Calculated properties

crystal	space group	case	functional	theoretical minimum direct band gap [eV]	observed
CuPt-ordered In0.5Ga0.5Sb(11-20) surface	-	11.4 Å film	DFT-LDA	0.418	bulk In0.5Ga0.5Sb (alloy, F-43m): band gap = 0.34 eV
GaAsP2Se6	R3	sheet, 2 layers	HSE06@PBE	1.607	-
ZrGeTe4(110) surface	Cmc21, orthorhombic	7.7 Å film	HSE06@PBE	0.963	-
Ge2SSe	Pmc21	sheet, 4 layers	HSE06@PBE	1.356	bulk Ge2SSe (alloy, Pnma): smallest direct gap = 1.38 eV (polarised absorption and photoreflectance)
wurtzite ZnTe	P63mc	-	PBE0@PBE	2.665	ZnTe (P63mc): band gap = 2.3 eV (nanostructure, micro-photoluminescence of single nanowires at room temperature)
InAlPSb	R3m	(11-20) surface, 10.5 Å film	RPBE	0.834	-
cuprous iodide	P3m1, trigonal	sheet, 3 layers	HSE06 hybrid DFT	2.995	bulk CuI (F-43m): band gap = 3.12 eV
Ga3P2As	P3m1	(11-20) surface, 5.9 Å film	HSE06@PBE	1.353	-
ordered RbCl0.5I0.5(110) surface	P4/mmm, tetragonal	8.8 Å film	HSE06@PBE	4.534	-
Zn2SSe	P3m1	(11-20) surface, 7.9 Å film	DFT-LDA	2.159	-
hexagonal cadmium(II) telluride(10-10) surface	-	4.0 Å film	HSE06@PBE	2.370	CdTe (P63mc): band gap = 1.47 eV (film, UV-Vis absorption)
scandium orthotantalate(010) surface	C2/c, monoclinic	16.2 Å film	r2SCAN meta-GGA	4.189	-